Simulation summary

Calculations on niobium incorporated on the tungsten sublattice (NbW) (next to 3 S and 3 Se) in ordered WS<sub>0.5</sub>Se<sub>1.5</sub> (P3m1) (1 in 8) with PBE+D3(BJ) yield a substitution energy E<sub>sub</sub> of -0.93 eV.
Calculations on ordered Na<sub>0.5</sub>Li<sub>0.5</sub>GaTe<sub>2</sub> (I-4) with HSE06 hybrid DFT (remark: doubtful: it includes the strain energy of another functional's geometry) yield a formation energy referenced to the I-42d phases of LiGaTe<sub>2</sub> and NaGaTe<sub>2</sub> of 15.82 meV/atom.
With DFT (PBE), we obtain for ordered CuGa<sub>0.5</sub>Al<sub>0.5</sub>O<sub>2</sub> (P-3m1) a calculated VBM–CBM gap of 1.21 eV. Measurements on CuGa0.5Al0.5O2 (alloy, R-3m) find a band gap of 2.84 eV (optical absorption).
Calculations on the (111) surface of K2S (Fm-3m) (8.3 Å film) with MACE-MPA-0 (machine-learned potential) yield a surface energy of 0.19 J/m².